Computed values

Crystal; Space group; Case; measured; Functional; Remark; Result
FePt₂Ni₈; C2/m; -; -; PBEsol+DMFT; -; "maximum long-time d-shell magnetic moment in the paramagnetic phase 2.620 Bohr magnetons; max. d-shell μ_inst 2.822 Bohr magnetons"
TiIr₃SiGe; P-6m2; -; -; DFT-r2SCAN; -; formation enthalpy -0.14 eV/atom
LaFe₄Al₈; I4/mmm; -0.75% equibiaxial strain in (001); -; SevenNet-l3i5 (machine-learned potential); -; "E(ε) − E(0) 1.242 meV atom⁻¹; average in-plane stress (σxx + σyy)/2 (tensile > 0) -1.714 GPa"
open-framework silicon (Si24); -; shear strain of +1.12% between the [010] and [100] directions; -; N12; -; "E(ε) − E(0) 0.403 meV atom⁻¹; tangential stress 0.559 GPa"
Li₅IrO₄; C2/m; -; -; TPSS; doubtful: it includes the strain energy of another functional's geometry; formation enthalpy -1.57 eV/atom
wurtzite indium arsenide; -; -0.8% equibiaxial strain in (10-10); InAs (wurtzite, P63mc): band gap 0.48 eV (nanostructure, 10 K, polarized photocurrent spectroscopy); DFT (LDA); -; calculated band-gap energy 0.00 eV
Pb2MgZnTe4; Pmmm; -; -; DFT-HSE06; -; density of states N(E) averaged over approximately EF ± 0.2 eV 0.142 states/eV per atom
CoPdB₂; P2₁/c; uniaxial strain ∥ [010]: +2%; -; DFT-PBEsol; -; "first-shell B bond distance (max.) 1.823 Å; mean transverse strain ε_trans -0.766 %"
wolframite-type gallium tantalate; P2/c; -; -; PET-OMAD-S (machine-learned potential); -; "VRH shear modulus G 86.20 GPa; Hill-averaged Young's modulus 226.9 GPa; Poisson's ratio from the Hill-averaged bulk and shear moduli 0.316; isotropic aggregate VP 6.254 km s⁻¹; S-wave velocity of the polycrystalline material 3.242 km s⁻¹; Debye temperature ΘD from the average sound velocity 491.5 K"
Ca₃Ag₂In; P4/mmm; -; -; HISS; -; atomic volume 27.4 A^3/atom
MoRuIrO₆; P3m1; -3.6% equibiaxial strain in (0001); -; DFT-HSE06; doubtful: the cells may be in different spin or electronic states, so their differences needn't come from the stated change; magnetic moment per atom 0.11 μB/atom
rhombohedral perovskite BiAlO₃; -; +2% equibiaxial strain in (10-10); -; DFT-HSE06; -; atomic volume 11.4 A^3/atom